monoclinic ordered Cs1.5Rb0.5CuP (Pm) by DFT (PBEsol) → wavenumber of the lowest-lying optical phonon at the Brillouin zone centre (negative if imaginary) 38.13 cm-1
In4Al2PSb5 (P3m1) by DFT (PBEsol) → wavenumber of the lowest-lying optical phonon at the Brillouin zone centre (negative if imaginary) 23.52 cm-1
cubic TiRu6Rh (Fm-3m) by DFT (PBEsol) → wavenumber of the lowest-lying optical phonon at the Brillouin zone centre (negative if imaginary) 95.01 cm-1, e-ph coupling constant 0.617, conduction-electron mean free path at 300 K 5.153 nm
rhombohedral Ca2ScNbO6 (R-3), with the lattice vectors of Sr2ScNbO6 by DFT (PBEsol) → wavenumber of the lowest-lying optical phonon at the Brillouin zone centre (negative if imaginary) -43.67 cm-1
zinc-blende ZnS (F-43m), +2.25% shear strain between [110] and [001] by r2SCAN+D3(BJ)-ATM → wavenumber of the lowest-lying optical phonon at the Brillouin zone centre (negative if imaginary) 276.5 cm-1, average high-frequency dielectric constant 5.436, n∞ (orientational average) 2.332; vs measured: unstrained ZnS (F-43m): electronic permittivity 5.13; unstrained ZnS (cubic, F-43m): refractive index 2.35 (at 633 nm, bulk, mean index)
cubic Pd7Hg (Fm-3m) by r2SCAN meta-GGA → wavenumber of the lowest-lying optical phonon at the Brillouin zone centre (negative if imaginary) 78.73 cm-1
trigonal Sr3Cu2Mg2P4 (P-3m1) by DFT (PBEsol) → wavenumber of the lowest-lying optical phonon at the Brillouin zone centre (negative if imaginary) 64.75 cm-1
Ge5C3 (Cm), -1% biaxial strain in the (001) plane by r2SCAN meta-GGA → wavenumber of the lowest-lying optical phonon at the Brillouin zone centre (negative if imaginary) 84.89 cm-1
tetragonal CeOsSi3 (I4mm) by r2SCAN meta-GGA → wavenumber of the lowest-lying optical phonon at the Brillouin zone centre (negative if imaginary) 108.5 cm-1
tetragonal ordered Zn2SbI0.5Br0.5 (I-4) by r2SCAN meta-GGA → wavenumber of the lowest-lying optical phonon at the Brillouin zone centre (negative if imaginary) 23.72 cm-1, average high-frequency dielectric constant 7.464, n∞ (orientational average) 2.732
monoclinic InB3N4 (Cm) by DFT (PBEsol) → wavenumber of the lowest-lying optical phonon at the Brillouin zone centre (negative if imaginary) 156.4 cm-1
tetragonal RhPd5 (P4/mmm), (100) biaxial strain, ε∥ = -3%, ε⊥ = 0 by r2SCAN meta-GGA → wavenumber of the lowest-lying optical phonon at the Brillouin zone centre (negative if imaginary) 81.30 cm-1
tetragonal BaCu2O2 (I41/amd) by r2SCAN+D4 → wavenumber of the lowest-lying optical phonon at the Brillouin zone centre (negative if imaginary) 49.23 cm-1, average high-frequency dielectric constant 5.581, n∞ (orientational average) 2.362
LuCo4Ga (F-43m) by SevenNet-0 (machine-learned potential) → wavenumber of the lowest-lying optical phonon at the Brillouin zone centre (negative if imaginary) 98.60 cm-1
MnCo2Ge (Fm-3m), at 2.5 GPa by DFT (PBEsol) → wavenumber of the lowest-lying optical phonon at the Brillouin zone centre (negative if imaginary) 228.7 cm-1
tetragonal Sc2RuNi (P4/mmm) by AM05 → wavenumber of the lowest-lying optical phonon at the Brillouin zone centre (negative if imaginary) 144.9 cm-1